Formula, Space group, System, Functional, Remark, Result, observed
black orthorhombic caesium lead iodide, -, on the r2SCAN+rVV10 structure, HSE06 with spin-orbit coupling, -, calculated minimum vertical gap between the valence and conduction bands 1.18 eV, -
cubic potassium trifluoromanganate, -, -, BLYP, -, unit-cell edge length a 4.286 angstrom, "a = 4.182 Å (cubic perovskite, X-ray diffraction)"
TlBiTe2 (thallium bismuth ditelluride), R-3m, -, LDA, -, V/N 32.6 A^3/atom, -
B2 RuAl, Pm-3m, -, PBE+D3, -, formation enthalpy -0.67 eV per atom, "formation enthalpy -124 kJ/mol (give or take 0.017, by direct synthesis calorimetry)"
CuSO4·5H2O, P-1, -, HSE06, -, formation enthalpy -1.12 eV per atom, "formation enthalpy -2279.6 kJ/mol for CuSO4(H2O)5 (chalcanthite, 298.15 K)"
V-Co compound VCo3, P63/mmc, -, B3LYP, -, unit-cell edge length a 5.223 angstrom; length of lattice vector c 12.888 angstrom, "a = 5.032, c = 12.27 Å (diffraction)"
K2Mn(SO4)2·2H2O, P-1, -, PBE0, -, calculated E_gap 6.64 eV, -
xenotime yttrium(III) phosphate, I41/amd, -, HSE06, the highest of several in any direction, Γ-point LO phonon wavenumber 1202 cm^-1, -
KAg2SbS3, P-1, -, HSE06, -, V/N 25.6 A^3/atom, "volume 24.70 Å³/atom (293 K, diffraction)"
sodium cadmium tin sulfide Na2CdSnS4, C2, -, vdW-DF-cx, it relaxed far from the starting structure, calculated minimum vertical gap between the valence and conduction bands 1.67 eV, -
tetragonal barium dicarbide, I4/mmm, -, PBEsol, -, calculated E_gap 1.36 eV, -
srebrodolskite (dicalcium ferrite), -, -, r²SCAN, -, polycrystalline shear modulus G 58.6 GPa; polycrystalline Young's modulus E 154 GPa; Poisson coefficient ν in the isotropic approximation 0.314; C11 209 GPa; C12 95.1 GPa; C13 96.1 GPa, -
Zn3In2S6, P3m1, -, PBEsol, -, length of lattice vector c 18.105 angstrom, "a = 3.87, c = 18.9 Å (X-ray diffraction)"
α-caesium chloride, Pm-3m, -, r²SCAN+D3, -, ω_max(Γ) with LO-TO splitting 162 cm^-1; Γ-point LO phonon wavenumber 162 cm^-1, "zone-centre LO phonon 165 cm⁻¹ (CsCl type, infrared reflectivity oscillator fit)"
yellow-phase caesium tin iodide, -, -, PBE0, -, calculated minimum vertical gap between the valence and conduction bands 3.47 eV, -
cubic perovskite TlMnCl3, Pm-3m, -, RPBE, -, calculated minimum vertical gap between the valence and conduction bands 2.88 eV, -